DFT results

compound & symmetry & case & expt. & theory & remark & result \\
\hline
Sn3Sb4 & P63/m, No. 176 & - & - & PET-MAD-S 1.6 (machine-learned potential) & - & formation energy per atom 0.23 eV/atom \\
spinel Ga2ZnO4 & Fd-3m, No. 227 & under uniaxial strain of +3.6% in the [111] direction, other dimensions fixed & - & AM05 & - & calculated lowest direct band-gap energy E_dir 2.337 eV \\
AgCsO & I4/mmm, No. 139 & initialized in the I4/m phase & - & revPBE & doubtful: it includes the strain energy of another functional's geometry & formation energy per atom -0.67 eV/atom \\
TiHfO4 & I-4m2, No. 119 & P = 5 GPa & - & PBEsol & - & relative change in volume ΔV/V_0 -2.526 % \\
ZnCo3Si5 & P3m1, No. 156 & +1.2% isotropic strain within the (0001) plane & - & PBE & - & ε_⊥ (normal to the (0001) plane) -1.309 % \\
In3GaTeSe3 & P3m1 & -1% uniaxial strain along [11-20] & - & PBE+D3(BJ) & - & strain energy 0.606 meV/atom; uniaxial stress (+ tensile, − compressive) -0.592 GPa \\
Ga2TeSe & P63mc, No. 186 & - & - & rev-vdW-DF2 & without LO-TO splitting & highest Γ-point phonon frequency 283 cm-1 \\
WN & P63mc, No. 186 & - & WN (P-6m2): bulk modulus 383 GPa & SevenNet-0 (machine-learned potential) & - & bulk modulus 293 GPa \\